First-principles data

With GLLB-SC, we obtain for gurimite (Ba3V2O8) (-2% biaxial strain in the (0001) plane) a computed energy band gap of 6.00 eV. In the lab, unstrained Ba3V2O8 (R-3m) shows a band gap of 3.8 eV (powder, diffuse reflectance). Calculations on Hf2MoSiC4 in P3m1 with PBEsol yield a computed energy band gap of 0.00 eV. Calculations on Sc2Au4Cd3 in P-3m1 with WC yield a computed energy band gap of 0.00 eV. With r2SCAN, we obtain for SrOsF6 in R-3 a computed energy band gap of 0.57 eV. With HSE06, we obtain for Ni6AlTe2 in I4mm a computed energy band gap of 0.00 eV. With HSEsol, we obtain for RuCo2PtRh2Al6 in Pmm2 a computed energy band gap of 0.00 eV. Calculations on Ti6PtIn in Pm-3 (at 3 GPa) with optB88-vdW yield a computed energy band gap of 0.00 eV. Calculations on BaMgO2 in P4/mmm with HSE06 yield a computed energy band gap of 1.46 eV. Calculations on V3Ta2Al in P4/mmm (on the lattice of V3W2Al) with MS2 yield a computed energy band gap of 0.00 eV. With LDA, we obtain for Cs3K3Sb2 in R-3m (on the lattice of Cs3K3As2) a computed energy band gap of 0.00 eV. Calculations on HfTa4W5 in P4/mmm (+3.6% shear strain between [100] and [001]) with WC yield a computed energy band gap of 0.00 eV. Calculations on YZnIn2 in P4/nmm with r2SCAN yield a computed energy band gap of 0.00 eV. With vdW-DF-C09, we obtain for MoWB4 in R-3m (R-3m order with 14% unlike pairs) a computed energy band gap of 0.00 eV. Calculations on CdI2-type SiS2 in P-3m1 with HSE06+D3(BJ) yield a computed energy band gap of 2.24 eV. With optB86b-vdW, we obtain for LaSn in Cmcm a computed energy band gap of 0.00 eV. With SOGGA, we obtain for NiPd8In5 in Amm2 a computed energy band gap of 0.00 eV. With HSE06+D3(BJ), we obtain for C10H6P4O4 in Fmmm a computed energy band gap of 0.65 eV. With SCAN, we obtain for LaY3Ag4O4 in I4mm (+2% biaxial strain in the (100) plane) a computed energy band gap of 0.00 eV. With r2SCAN, we obtain for Sr2BiPO6 in Cmc21 a computed energy band gap of 3.67 eV. With HSE06, we obtain for NbW7 in P4/mmm (at 8 GPa) a computed energy band gap of 0.00 eV. Calculations on LiAg2TaSe4 in P-42m with WC yield a computed energy band gap of 1.50 eV. Calculations on Bi3SbO2S4 in Cm (at 4.5 GPa) with r2SCAN yield a computed energy band gap of 1.31 eV. Calculations on Sb7O5F11 in C2 (at 2.5 GPa) with HSE06 yield a computed energy band gap of 4.87 eV. With r2SCAN, we obtain for Al4AsSb3 in Pc a computed energy band gap of 1.34 eV.